{"formula": "ilmenite MgSnO3", "case": "-1.5% equibiaxial strain in (0001)", "xc": "DFT-PBEsol", "lattice constant a [Å]": 5.200, "lattice constant c [Å]": 14.26, "density [g/cm³]": 5.700, "mean distance to the nearest neighbour [Å]": 2.030, "shortest distance from O to its first shell of neighbours [Å]": 2.028, "longest distance from O to its first shell of neighbours [Å]": 2.171, "expt.": "unstrained MgSnO3 (rhombohedral, R-3): a = 5.234 Å"}
{"formula": "tetragonal indium gallium arsenide (In2GaAs3)", "sg": "I-4m2", "case": "-2.4% equibiaxial strain in (001)", "xc": "DFT-PBE", "lattice constant a [Å]": 4.166, "lattice constant c [Å]": 18.57, "density [g/cm³]": 5.401, "mean distance to the nearest neighbour [Å]": 2.574, "shortest distance from In to its first shell of neighbours [Å]": 2.634, "longest distance from In to its first shell of neighbours [Å]": 2.641}
{"formula": "tetragonal zirconium titanium niobium nitride (ZrTi3NbN5)", "sg": "I4mm", "case": "+3% equibiaxial strain in (001)", "xc": "DFT-PBE", "lattice constant a [Å]": 3.185, "lattice constant c [Å]": 21.51, "density [g/cm³]": 6.053, "mean distance to the nearest neighbour [Å]": 2.103, "shortest distance from Ti to its first shell of neighbours [Å]": 2.050, "longest distance from Ti to its first shell of neighbours [Å]": 2.252}
{"formula": "orthorhombic TaNb3CN3", "sg": "Pmm2", "case": "under uniaxial strain of +1% in the [001] direction", "xc": "DFT-PBEsol", "lattice constant a [Å]": 2.851, "lattice constant b [Å]": 2.948, "lattice constant c [Å]": 10.32, "density [g/cm³]": 9.834, "mean distance to the nearest neighbour [Å]": 2.216, "shortest distance from N to its first shell of neighbours [Å]": 2.205}
{"formula": "hexagonal hafnium nitride (HfN)", "sg": "P63/mmc", "case": "-1% equibiaxial strain in (0001)", "xc": "DFT-PBE", "lattice constant a [Å]": 3.119, "lattice constant c [Å]": 5.462, "density [g/cm³]": 13.90, "mean distance to the nearest neighbour [Å]": 2.260, "shortest distance from Hf to its first shell of neighbours [Å]": 2.260, "longest distance from Hf to its first shell of neighbours [Å]": 2.260, "expt.": "unstrained HfN (Fm-3m): density = 14 g/cm³"}
{"formula": "monoclinic tantalum niobium nitride (TaNbN2)", "sg": "Pm", "case": "under uniaxial strain of -2% in the [100] direction", "xc": "DFT (r2SCAN)", "lattice constant a [Å]": 5.116, "lattice constant b [Å]": 2.921, "lattice constant c [Å]": 9.109, "density [g/cm³]": 11.05, "mean distance to the nearest neighbour [Å]": 2.068, "shortest distance from Nb to its first shell of neighbours [Å]": 2.159}
{"formula": "hexagonal hafnium manganese iridium boride (HfMnIr2B2)", "sg": "P-62m", "xc": "DFT-PBE", "lattice constant a [Å]": 8.715, "lattice constant c [Å]": 3.276}
{"formula": "hexagonal indium gallium carbide (InGa3C3)", "sg": "P-6m2", "xc": "DFT-PBEsol", "remark": "doubtful", "lattice constant a [Å]": 3.397, "mean distance to the nearest neighbour [Å]": 2.021}
{"formula": "tetragonal PbSiGe2", "sg": "P-4m2", "xc": "DFT-PBEsol", "lattice constant a [Å]": 4.152, "lattice constant c [Å]": 6.005, "density [g/cm³]": 6.104, "mean distance to the nearest neighbour [Å]": 2.512}
{"formula": "petedunnite (CaZnSi2O6)", "sg": "C2/c", "xc": "DFT-PBEsol", "lattice constant a [Å]": 9.836, "lattice constant b [Å]": 8.938, "lattice constant c [Å]": 5.263, "density [g/cm³]": 3.846, "mean distance to the nearest neighbour [Å]": 1.738, "β of the conventional cell [°]": 105.9, "expt.": "a = 9.803, c = 5.243 Å (powder X-ray diffraction, on the paper's own axes)"}
{"formula": "wurtzite GaP", "sg": "P63mc", "xc": "DFT-PBE", "lattice constant a [Å]": 3.882, "lattice constant c [Å]": 6.395, "density [g/cm³]": 4.008, "mean distance to the nearest neighbour [Å]": 2.381, "shortest distance from P to its first shell of neighbours [Å]": 2.381, "longest distance from P to its first shell of neighbours [Å]": 2.392, "expt.": "GaP (F-43m): density = 4.14 g/cm³; GaP (P63mc): a = 3.839, c = 6.34 Å (nanostructure, powder X-ray diffraction)"}
{"formula": "tetragonal AgI", "case": "-1.5% equibiaxial strain in (001)", "xc": "PBE+D3(BJ)", "lattice constant a [Å]": 4.325, "lattice constant c [Å]": 6.399, "density [g/cm³]": 6.513, "mean distance to the nearest neighbour [Å]": 2.894, "shortest distance from I to its first shell of neighbours [Å]": 2.894, "longest distance from I to its first shell of neighbours [Å]": 2.894, "expt.": "unstrained AgI (α (hexagonal), P63mc): density = 5.683 g/cm³ (303 K)"}
{"formula": "monoclinic tantalum niobium selenide (TaNbSe5)", "sg": "Cm", "xc": "DFT-PBE", "lattice constant a [Å]": 10.17, "lattice constant b [Å]": 8.614, "lattice constant c [Å]": 6.694, "density [g/cm³]": 4.979, "mean distance to the nearest neighbour [Å]": 2.402, "β of the conventional cell [°]": 130.5}
{"formula": "trigonal CoPtCu intermetallic", "sg": "P3m1", "xc": "DFT-PBEsol", "lattice constant a [Å]": 2.636, "lattice constant c [Å]": 6.277, "density [g/cm³]": 13.96, "mean distance to the nearest neighbour [Å]": 2.525}
{"formula": "trigonal Pb3SeTe2", "sg": "P-3m1", "xc": "DFT-PBE", "lattice constant a [Å]": 4.557, "lattice constant c [Å]": 11.16, "density [g/cm³]": 7.909, "mean distance to the nearest neighbour [Å]": 3.200, "shortest distance from Pb to its first shell of neighbours [Å]": 3.135, "longest distance from Pb to its first shell of neighbours [Å]": 3.269}
{"formula": "Eu4SrBr10", "sg": "R-3m", "xc": "PBE+U", "lattice constant a [Å]": 5.257, "lattice constant c [Å]": 64.44}